DFT results

Crystal & Symmetry & experiment & Functional & Volume [Å³ per atom] \\
\hline
orthorhombic PaSe$_{2}$Cl & #63 & - & optB86b-vdW & 25.4 \\
hexagonal ThGeO$_{4}$ & #180 & ThGeO4 (I41/amd): volume 14.24 Å³/atom (diffraction) & r2SCAN meta-GGA & 16.7 \\
triclinic BaCdSn$_{2}$Se$_{6}$ & #1 & - & r2SCAN+rVV10 & 30.0 \\
orthorhombic Zr$_{3}$Si$_{2}$B$_{4}$ & #65 & - & DFT (PBE) & 12.2 \\
monoclinic KTlPb$_{2}$S$_{3}$ & #12 & - & r2SCAN+rVV10 & 28.8 \\
orthorhombic Li$_{2}$B$_{2}$S$_{5}$ & #63 & volume 19.45 Å³/atom (diffraction) & r2SCAN meta-GGA & 19.8 \\
monoclinic Ca$_{2}$Rh$_{2}$Bi & #15 & - & r2SCAN meta-GGA & 22.7 \\
monoclinic Li$_{2}$TiVO$_{4}$ & #10 & - & r2SCAN+U & 9.1 \\